formula  space group  system  measured  theory  remark  work function Φ [eV]
MnPS3  -  neutral vacant Mn site (Vac_{Mn}) in a sheet, 30-atom cell  -  PBE  not the ground state  5.5
LiVO2  R-3m  (11-20) surface, 5.5 Å film  -  r2SCAN  -  3.4
h-WO3(11-20)  P6/mmm, #191  4.9 Å film  WO3 (P21/c): work function 6.8 eV (photoemission spectroscopy)  PBE  -  5.8
rhombohedral TiHfCN(11-20)  R3m, #160  6.3 Å film  -  PBEsol  -  3.1
In  -  (111)-oriented film, about 8 Å thick, with Au for the outermost In  -  PBE  -  4.0
rhombohedral Hf2CN(11-20)  R-3m, #166  8.0 Å film  -  PBEsol  -  3.3
tetragonal Lu2Pd2In intermetallic  P4/mbm, #127  (100)-oriented surface, 3.8 Å film  -  r2SCAN  -  3.4
pilsenite (Bi4Te3)  R-3m  (11-20) surface, 4.4 Å film  -  PBE  -  4.0
tetragonal TiAu3 intermetallic  I4/mmm, #139  (100)-oriented surface, 8.5 Å film  -  PBEsol  -  4.7
monoclinic ruthenium nickel silicide (RuNiSi4)  C2/m, #12  (100)-oriented surface, 12.5 Å film  -  PBE  -  5.0
L10 NiFe(110)  -  3.5 Å film  -  PBEsol  -  4.7
Ru  Fm-3m  (311) surface, 13.5 Å film  Ru (hcp, P63/mmc): work function 4.71 eV (298 K)  PBE  -  4.4
orthorhombic ordered W0.6Mo0.4(010)  Fmmm, #69  4.5 Å film  -  PBE  -  4.6
NaCl-type InTe(110)  -  4.4 Å film  -  revPBE+D3(BJ)  -  4.5
cubic VFe2Al intermetallic  Fm-3m, #225  (110)-oriented surface, 4.0 Å film  -  PBEsol  doubtful  4.7
3R-TaS2  R3m  sheet, 3 layers  TaS2 (P63/mmc): work function 5.6 eV  PBE+D3(BJ)  -  6.0
trigonal Ni2AuIn2 intermetallic  P3m1, #156  (11-20)-oriented surface, 8.6 Å film  -  PBE  -  4.2
ZrB12  Fm-3m  (001) surface, 11.1 Å film  -  r2SCAN  -  5.3
barium aluminum antimonide (Ba2AlSb)  -  (010)-oriented film, about 10 Å thick (on the ordered crystal's own axes), with Bi for the outermost Sb  -  PBEsol  -  2.9
AuCu3  -  (111) film, about 11 Å thick, with Ag for the outermost Cu  -  PBEsol  -  4.9
MnP-type PtSi(010)  -  7.2 Å film  PtSi (Pnma): work function 4.97 eV  PBEsol  -  5.0
tetragonal VAu4 intermetallic  I4/m, #87  (110)-oriented surface, 13.8 Å film  -  PBE  -  4.9
monoclinic magnesium copper tin selenide (MgCu2SnSe4)  C2/m, #12  (100)-oriented surface, 12.6 Å film  -  PBE+D3(BJ)  -  5.4
trigonal hafnium telluride (HfTe2)  P-3m1, #164  nanosheet, 3 layers  -  optB88-vdW  -  5.0
cubic LiZn intermetallic  Fd-3m, #227  (001)-oriented surface, 4.5 Å film  -  LDA  -  3.5
orthorhombic W3GeSi5(010)  Fmm2, #42  13.8 Å film  -  r2SCAN  -  4.3
SnPbS2  -  (110) film, about 12 Å thick ({100} on the underlying cubic axes), with Cd for the outermost Pb  -  LDA  -  4.7
CsCl-type LaHg(110)  -  8.3 Å film  -  PBE  -  3.2
cobalt nickel silicide (CoNi3Si4)  -  (100)-oriented film, about 8 Å thick (on the ordered crystal's own axes)  -  RPBE  -  4.8
Au  -  (311)-oriented film, about 12 Å thick, with Co for the outermost Au  -  PBEsol  -  5.2
MoSiC2  P63mc  (11-20) surface, 4.7 Å film  -  PBE  -  4.6
hexagonal CoCu intermetallic  P-6m2, #187  (11-20)-oriented surface, 6.1 Å film  -  PBEsol  -  4.6